DFT (PBEsol) run on orthorhombic HfZr2SiO8 (No. 38) finished: volume = 10.6 Å³/atom
Stillinger-Weber (force field) run on trigonal CdHgSe2 (No. 156), under biaxial strain of -3% in the (11-20) plane finished: volume = 27.0 Å³/atom
DFT (PBE) run on BaSrZrNbO6 (P4mm), +1.2% biaxial strain in the (100) plane finished: volume = 14.6 Å³/atom
DFT (PBE) run on Ba3SrNb2O9 (P-3m1), -1.5% biaxial strain in the (0001) plane finished: volume = 15.9 Å³/atom [measured: unstrained Ba3SrNb2O9 (P63/mmc): volume = 16.33 Å³/atom (diffraction)]
SevenNet-l3i5 (machine-learned potential) run on tetragonal Ba3Nb2SnO9 (No. 123), P = 4 GPa finished: volume = 14.2 Å³/atom
DFT-LDA run on Ni3Al (Pmmn) finished: volume = 10.6 Å³/atom
MACE-MPA-0 (machine-learned potential) run on monoclinic Zn2Al5 (No. 12), under biaxial strain of -1.5% in the (001) plane finished: volume = 16.0 Å³/atom
EAM (force field) run on C14 Laves phase TaCo2 finished: volume = 13.0 Å³/atom [measured: TaCo2 (Fd-3m): volume = 12.59 Å³/atom (diffraction)]
MACE-MPA-0 (machine-learned potential) run on orthorhombic TaNb2CN2 (No. 71), under biaxial strain of +1.5% in the (001) plane finished: volume = 11.2 Å³/atom
DFT (PBEsol) run on NiAs-type chromium monoantimonide, (0001)-layered antiferromagnetic order finished: volume = 19.2 Å³/atom [measured: CrSb (P63/mmc): volume = 19.88 Å³/atom (diffraction)]
DFT (PBEsol) run on cubic Ta6GaAl (No. 200) finished: volume = 17.0 Å³/atom
DFT (PBEsol) run on LiCoO2 (P4/mmm) finished: volume = 7.8 Å³/atom [measured: LiCoO2 (R-3m): volume = 8.06 Å³/atom (diffraction)]
PET-OMat-S (machine-learned potential) run on HfZrO4 (P-4m2) finished: volume = 11.4 Å³/atom
MACE-MPA-0 (machine-learned potential) run on monoclinic Ge2Sb2SeTe4 (No. 8), under biaxial strain of -1.5% in the (010) plane finished: volume = 31.1 Å³/atom
DFT (PBE) run on trigonal PbSi2CGe2 (No. 156) finished: volume = 21.2 Å³/atom
DFT (PBEsol) run on reidite (zirconium(IV) silicate) (No. 88), under biaxial strain of -1% in the (100) plane finished: volume = 9.7 Å³/atom [measured: unstrained ZrSiO4 (I41/a): volume = 10.09 Å³/atom (diffraction)]
EAM (force field) run on trigonal Co2NiCu2 (No. 156), -0.75% [0001] uniaxial strain finished: volume = 11.4 Å³/atom
DFT (PBEsol) run on orthorhombic Nb3ZrO8 (No. 25) finished: volume = 10.4 Å³/atom
MACE-MPA-0 (machine-learned potential) run on orthorhombic HfZr5Au2Ag (No. 42), under biaxial strain of +3% in the (001) plane finished: volume = 21.1 Å³/atom
DFT (PBE) run on α-cristobalite GeO2 (P41212), -2.4% biaxial strain in the (001) plane finished: volume = 15.2 Å³/atom [measured: unstrained GeO2 (P42/mnm): volume = 9.26 Å³/atom (diffraction)]
DFT (PBE) run on rhombohedral HgRuP2 (No. 160), P = 1.5 GPa finished: volume = 20.8 Å³/atom
SevenNet-0+D3(BJ) (machine-learned potential) run on LiBiZr2O6 (P4/mmm) finished: volume = 14.0 Å³/atom
GFN1-xTB (tight binding) run on rutile-type ruthenia, under biaxial strain of +1.2% in the (001) plane finished: volume = 10.7 Å³/atom [measured: unstrained RuO2 (P42/mnm): volume = 10.45 Å³/atom (diffraction)]
r2SCAN meta-GGA run on orthorhombic SrTiO3 (strontium titanium trioxide) (No. 38), under biaxial strain of -1% in the (010) plane finished: volume = 11.8 Å³/atom [measured: unstrained SrTiO3 (Pm-3m): volume = 11.91 Å³/atom (diffraction)]